{"formula": "orthorhombic-I hafnium oxide", "sg": "Pbca, no. 61", "case": "+3% shear strain between [001] and [010]", "xc": "M11", "calculated minimum direct band gap [eV]": 11.97, "experiment": "unstrained HfO2 (phase not stated): smallest direct gap 5.9 eV"}
{"formula": "NiCo6Ge", "sg": "P-6m2", "xc": "PET-OMat-S (machine-learned potential)", "VRH shear modulus G [GPa]": 80.13, "Young's modulus (Voigt–Reuss–Hill average) [GPa]": 209.5, "C11 [GPa]": 295.2, "C12 [GPa]": 147.9, "C13 [GPa]": 99.38, "C33 [GPa]": 347.0}
{"formula": "TaCoSn", "sg": "P-62m", "xc": "PET-OMat-S (machine-learned potential)", "VRH shear modulus G [GPa]": 32.92, "Young's modulus (Voigt–Reuss–Hill average) [GPa]": 92.78, "C11 [GPa]": 203.2, "C12 [GPa]": 185.0, "C13 [GPa]": 142.7, "C33 [GPa]": 196.5}
{"formula": "CrTa3Zr2", "sg": "R-3m, no. 166", "case": "+2.4% uniaxial strain along [1-100], other dimensions held", "xc": "rVV10", "density of electronic states g(E) within roughly 0.2 eV on either side of the Fermi level [states/eV per atom]": 1.527}
{"formula": "SRO", "sg": "P2_1/m, no. 11", "xc": "LDA", "atomic volume [Å³ per atom]": 12, "experiment": "SrRuO3 (Pnma): volume 12.08 Å³/atom (diffraction)"}
{"formula": "SnIn2Ni5", "sg": "I4/mmm, no. 139", "xc": "PBEsol", "density of electronic states g(E) within roughly 0.2 eV on either side of the Fermi level [states/eV per atom]": 0.620}
{"formula": "SnY4La4Ge3O2", "sg": "Amm2, no. 38", "xc": "r2SCAN", "atomic volume [Å³ per atom]": 25}
{"formula": "Ca4SbBr5", "sg": "C2/m, no. 12", "case": "-1.5% uniaxial strain along [010]", "xc": "PBEsol+D3(BJ)", "harmonic average of the effective mass of holes over crystal directions [m₀]": 0.521}
{"formula": "CuIrMnTi", "sg": "P4_2/mmc, no. 131", "xc": "PBEsol", "calculated energy gap [eV]": 0.0}
{"formula": "Ba3CaIr2O8", "sg": "P-3m1", "xc": "MS-B86bl", "remark": "doubtful: it includes the strain energy of another functional's geometry", "formation energy per atom [eV per atom]": -1.6}
{"formula": "HfBaN2O8", "sg": "P-3m1, no. 164", "xc": "MACE-MPA-0+D3(BJ) (machine-learned potential)", "lowest ω_opt(Γ) (< 0 if imaginary) [cm-1]": -110.2}
{"formula": "americium dibromide", "sg": "P2_1/c, no. 14", "xc": "WC", "magnetization M [μB per atom]": 2.3}
{"formula": "Mg3ZnTi2Si2O12", "sg": "P1", "xc": "LAK", "remark": "doubtful", "harmonic average of the effective mass of holes over crystal directions [m₀]": 4.382}
{"formula": "rutile tantalum dioxide", "case": "+2.25% uniaxial strain along [100]", "xc": "v2-sregTM", "calculated energy gap [eV]": 0.0, "experiment": "TaO2 (P42/mnm): band gap 0.3 eV (film, spectroscopic ellipsometry)"}
{"formula": "CePd2Al3In5", "sg": "Cm", "case": "-1.5% biaxial strain in the (100) plane", "xc": "PBEsol", "magnetization M [μB per atom]": 0.1}
{"formula": "NiCaSi2", "sg": "Cmcm, no. 63", "xc": "TM", "calculated energy gap [eV]": 0.0}
{"formula": "scandium tantalate", "sg": "Cmmm, no. 65", "xc": "PBEsol", "atomic volume [Å³ per atom]": 12}
{"formula": "AgScSi", "sg": "P-62m, no. 189", "xc": "SCAN", "density of electronic states g(E) within roughly 0.2 eV on either side of the Fermi level [states/eV per atom]": 0.183}
{"formula": "strontium hafnium sulfide", "sg": "R-3, no. 148", "xc": "r2SCAN", "strong-absorption onset (α = 10 μm⁻¹) [eV]": 3.046, "reflectance (589 nm) [%]": 20.88, "refractive index at a wavelength of 589 nm": 2.683, "k at 589 nm": 0.000, "refractive index at a wavelength of 193 nm": 2.377, "k at 193 nm": 1.521}
{"formula": "Al4SiO8", "sg": "C2/m, no. 12", "case": "-2.4% biaxial strain in the (001) plane", "xc": "HSE06", "atomic volume [Å³ per atom]": 9}
{"formula": "Al4SnCo7", "sg": "P-3m1, no. 164", "xc": "PBEsol", "calculated energy gap [eV]": 0.0}
{"formula": "Pt2HfSe3Te3", "sg": "P31m, no. 157", "xc": "HSE06+D3(BJ)", "remark": "doubtful: it includes the strain energy of another functional's geometry", "formation energy per atom [eV per atom]": -0.6}
{"formula": "NaCsPo", "sg": "P4/nmm, no. 129", "xc": "r2SCAN", "atomic volume [Å³ per atom]": 43}
{"formula": "GaBiSeO6", "sg": "P312, no. 149", "xc": "HSE06", "remark": "doubtful: two programs disagree under PBEsol", "formation energy per atom [eV per atom]": -1.2}